Computed values

1. rhombohedral ordered InGa₀.₅Al₀.₅O₃ (R3, No. 146), (112̄0) in-plane biaxial strain of +0.5%: PBEsol unit-cell parameter a 5.250 Å, c-axis length 13.83 Å, D_calc 6.403 g cm⁻³, nearest-neighbor distance averaged over all atoms 1.978 Å, shortest Al–X distance (X in the first shell) 1.928 Å, distance from Al to its farthest first-shell neighbor 1.974 Å
2. monoclinic CoCl₂ (C2/m, No. 12), constrained to the MnCl₂ lattice: LDA maximum atom-resolved spin moment 2.304 μ_B [observed: unstrained CoCl2 (rhombohedral, R-3m): ordered moment = 3.1 μB (for Co, neutron diffraction)]
3. orthorhombic KBiHf₂O₆ (Amm2, No. 38), at 8 GPa: MACE-MPA-0 (machine-learned potential) mean atomic volume 14 Å^3/atom
4. tetragonal VTiCN (P4/mmm, No. 123), +3.6% shear, axes [001] and [110]: LDA density of states N(E) averaged over approximately E_F ± 0.2 eV 0.513 states/eV per atom, average band velocity magnitude at E_F 5.000 10⁵ m/s, strain energy per atom 7.613 meV atom⁻¹, tangential stress 7.614 GPa
5. TiMoN2 (P-6), +1.5% biaxial strain in the (0001) plane: PET-OMat-S (machine-learned potential) mean atomic volume 11 Å^3/atom
6. wurtzite MgTe (P6₃mc, No. 186), (0001) in-plane biaxial strain of -1.2%: PBEsol relative change in the (0001) interplanar spacing 1.111 %
7. monoclinic ordered Si₀.₅Ge₀.₅ (Cm, No. 8), (010) in-plane biaxial strain of -2%: GFN1-xTB (tight binding) (remark: doubtful: the gap is so narrow that the bands may be crossed or inverted) computed band gap E_g 0.0 eV [observed: Si0.5Ge0.5 (alloy, amorphous): optical gap = 1.43 eV (film, hydrogenated a-Si,Ge:H, about 50 at.% Ge, magnetron sputtered, Tauc plot)]
8. MgMo4Al (C2/m), -2.4% biaxial strain in the (001) plane: r2SCAN unit-cell parameter a 9.454 Å, b-axis length 3.178 Å, c-axis length 6.653 Å, D_calc 7.652 g cm⁻³, nearest-neighbor distance averaged over all atoms 2.651 Å, shortest Mg–X distance (X in the first shell) 2.806 Å
9. MgHgSe2 (R3m): LDA mean atomic volume 27 Å^3/atom
10. CdHg4Se5 (I-4m2): PET-OMat-S (machine-learned potential) mean atomic volume 31 Å^3/atom
11. orthorhombic ordered Sc₀.₇₅Ga₀.₂₅N (Cmmm, No. 65): MACE-MPA-0+D3(BJ) (machine-learned potential) G_H 137.2 GPa, Young's modulus E in the Hill approximation 340.5 GPa, Poisson's ratio ν_H in the Hill approximation 0.241, polycrystalline longitudinal elastic wave velocity v_l 8.949 km/s, shear sound speed (polycrystalline) 5.227 km/s, Debye temperature (elastic) 781.4 K
12. orthorhombic Ag₂PdSn (Pmm2, No. 25): PBE D_calc 10.05 g cm⁻³, nearest-neighbor distance averaged over all atoms 2.881 Å, unit-cell parameter a 4.757 Å, b-axis length 6.167 Å, c-axis length 4.967 Å, average distance from the Pd site to its 12 nearest neighbors 2.954 Å
13. hexagonal ordered YIn₀.₅Ga₀.₅O₃ (P6̄m2, No. 187), +1.2% shear, axes [112̄0] and [0001]: PBE0@PBE computed direct gap E_g,dir 4.692 eV
14. rhombohedral PbSi₅N₈ (R3̄m, No. 166): MACE-MPA-0+D3(BJ) (machine-learned potential) heat of formation -0.6 eV atom⁻¹
15. monoclinic NbZr₃Si₂Ge₂ (Pm, No. 6): PBE density of states N(E) averaged over approximately E_F ± 0.2 eV 0.433 states/eV per atom
16. tetragonal LaPdGa₆ (P4/mmm, No. 123), (110) in-plane biaxial strain of -2.4%: PET-OMAD-S (machine-learned potential) strain energy per atom 5.931 meV atom⁻¹, ⟨σ_∥⟩ (tension positive) -2.058 GPa
17. monoclinic InGaAlSb₃ (Cm, No. 8), initial space group Cm, form 1: PBEsol mean atomic volume 31 Å^3/atom
18. monoclinic RuRhAl₂ (Pm, No. 6): r2SCAN unit-cell parameter a 5.156 Å, b-axis length 4.210 Å, c-axis length 7.291 Å, D_calc 8.121 g cm⁻³, nearest-neighbor distance averaged over all atoms 2.563 Å, β angle of the conventional unit cell 90.01 degrees
19. orthorhombic Mn₂CoNi (Pmmm, No. 47), at 4 GPa: PBE computed band gap E_g 0.0 eV
20. orthorhombic SrBiO₂I (Cmcm, No. 63), (010) in-plane biaxial strain of +0.5%: PBEsol unit-cell parameter a 5.888 Å, b-axis length 13.33 Å, c-axis length 5.771 Å, D_calc 6.680 g cm⁻³, nearest-neighbor distance averaged over all atoms 2.535 Å, shortest I–X distance (X in the first shell) 3.517 Å [observed: SrBiO2I (Cmcm): a = 5.872, b = 13.534, c = 5.736 Å (diffraction, on the paper's own axes)]
21. Ruddlesden–Popper Na₂La₂Ti₃O₁₀, at 2 GPa: PBEsol (remark: doubtful) hole effective mass m_h* harmonically averaged over directions 1.573 mₑ
22. tetragonal Sr₃Ga₂O₅Cl₂ (I4/mmm, No. 139): PBE+D3(BJ) heat of formation -2.5 eV atom⁻¹
23. cubic ZnHF (F4̄3m, No. 216): PBE computed band gap E_g 2.1 eV
24. tetragonal Mn₆PtNi (P4/mmm, No. 123): MACE-MPA-0 (machine-learned potential) (remark: without LO-TO splitting) highest optical phonon frequency at Γ 244 cm-1